Task: estimate the PBE0 result for PbZn5S4Se2 (P3m1).
Answer: calculated lowest direct band-gap energy E_dir 2.411 eV

Q: What does vdW-DF2 give for KRbCl2F12 (R-3) (+1% biaxial strain in the (11-20) plane)?
A: The calculated lowest direct band-gap energy E_dir is 3.381 eV.

Experiment gives BaMgBiF (P4/nmm) a band gap of 0.9 eV (LaOAgS-type (1111) tetragonal, powder, diffuse reflectance).
Task: estimate the HSE result for BaMgBiF (P4/nmm).
Answer: calculated lowest direct band-gap energy E_dir 1.521 eV

Q: What does GW (G0W0@HSE06) give for C6Br4O6Ru2 (C2/m)?
A: The calculated lowest direct band-gap energy E_dir is 5.252 eV.

Task: estimate the TASK result for CH3F (P21/c).
Answer: calculated lowest direct band-gap energy E_dir 9.555 eV

Task: estimate the GW (G0W0@r2SCAN) result for NaLaSeSO8 (P3m1).
Answer: calculated lowest direct band-gap energy E_dir 7.670 eV

Q: What does B1WC give for CdHg3S2Se2 (Cmm2) (remark: doubtful: the run may have ended in a false, metastable or unconverged electronic or spin state)?
A: The calculated lowest direct band-gap energy E_dir is 0.254 eV.

Experiment gives K2SiF6 (Fm-3m) an optical gap of 9.6 eV (powder, 7.3 K, exciton peak in synchrotron VUV luminescence excitation spectrum).
Q: What does PBE0@PBE give for hieratite (KSF)?
A: The calculated lowest direct band-gap energy E_dir is 10.59 eV.

Q: What does r2SCAN0 give for C9H8BrNO (P-1) (at 8 GPa)?
A: The calculated lowest direct band-gap energy E_dir is 4.669 eV.

Q: What does HSE give for silicon monotelluride (Cmc21) (started as Cmc21)?
A: The calculated lowest direct band-gap energy E_dir is 1.119 eV.

Task: estimate the GGA-PBEsol result for Fr2NiH4 (I4/mmm).
Answer: calculated lowest direct band-gap energy E_dir 1.172 eV

Q: What does HSE give for Cd5MgSe6 (P-62m) (on the lattice of Ca5MgSe6)?
A: The calculated lowest direct band-gap energy E_dir is 1.226 eV.

Task: estimate the DFT-LDA result for beta-dimagnesium diphosphate (C2/m).
Answer: calculated lowest direct band-gap energy E_dir 5.775 eV

Q: What does HSE12s give for a sheet of Mo2S2SeTe (+2.4% biaxial strain in its plane)?
A: The calculated lowest direct band-gap energy E_dir is 1.509 eV.

Q: What does GGA-PBEsol give for barium zinc oxide (P3121) (-2.4% biaxial strain in the (10-10) plane, other dimensions held)?
A: The calculated lowest direct band-gap energy E_dir is 2.595 eV.

Q: What does HSE give for GaCsTe2 (Ama2) (+2.25% shear strain between [100] and [001])?
A: The calculated lowest direct band-gap energy E_dir is 2.340 eV, the harmonic average of the effective mass of holes over crystal directions is 0.828 mₑ, the E_strained − E_unstrained is -0.010 meV per atom and the shear component of the stress tensor is -0.004 GPa.

Task: estimate the evGW0@r2SCAN result for CdGeTeO6 (P312).
Answer: calculated lowest direct band-gap energy E_dir 5.104 eV

Q: What does HSE give for PbCd2SiP4 (I-42m)?
A: The calculated lowest direct band-gap energy E_dir is 0.263 eV.

Task: estimate the TM result for C2N4O4Te3 (C2/c) (-1.2% uniaxial strain along [010]).
Answer: calculated lowest direct band-gap energy E_dir 0.804 eV

Q: What does r²SCAN give for NbRuFeIn (F-43m) (-1.5% biaxial strain in the (001) plane) (remark: doubtful: the gap is so narrow that the bands may be crossed or inverted)?
A: The calculated lowest direct band-gap energy E_dir is 0.112 eV.

Task: estimate the B3LYP result for Sr4Hf3O10 (I4/mmm) (at 15 GPa).
Answer: calculated lowest direct band-gap energy E_dir 5.891 eV

Task: estimate the HSE12s result for La2SiBr2 (P-3m1).
Answer: calculated lowest direct band-gap energy E_dir 0.621 eV

Task: estimate the HSE06@PBE result for CsLuCl2Br2 (R3m) (at 1 GPa).
Answer: calculated lowest direct band-gap energy E_dir 5.902 eV

Q: What does r²SCAN give for orthorhombic AgCNS (-2% uniaxial strain along [001])?
A: The calculated lowest direct band-gap energy E_dir is 2.737 eV.

Q: What does HSE give for C12O12Ru4S4 (I-43m) (at 1.5 GPa)?
A: The calculated lowest direct band-gap energy E_dir is 3.632 eV.

Task: estimate the HSE result for Fe2Sr2NaN3 (Cc) (on the lattice of NaBa2Fe2N3).
Answer: calculated lowest direct band-gap energy E_dir 1.618 eV and highest spin magnetic moment among all atomic sites 3.198 μB

Task: estimate the HSE result for Ga4P3Bi (I-42m).
Answer: calculated lowest direct band-gap energy E_dir 1.241 eV

Q: What does TPSS give for Mg4SiGeO8 (F-43m) (+1.5% biaxial strain in the (001) plane, other dimensions held)?
A: The calculated lowest direct band-gap energy E_dir is 3.948 eV.

Task: estimate the HSEsol result for Hf2SrBaO6 (P4/mmm).
Answer: calculated lowest direct band-gap energy E_dir 5.424 eV

Task: estimate the TASK result for C8H7BrSe2 (P-1).
Answer: calculated lowest direct band-gap energy E_dir 1.313 eV

Task: estimate the HSE result for KLaF4 (P4/mmm) (on the lattice of LaAgF4).
Answer: calculated lowest direct band-gap energy E_dir 9.514 eV

Q: What does HSE give for Sn2HfF8 (C2/m) (-0.75% biaxial strain in the (001) plane)?
A: The calculated lowest direct band-gap energy E_dir is 5.123 eV.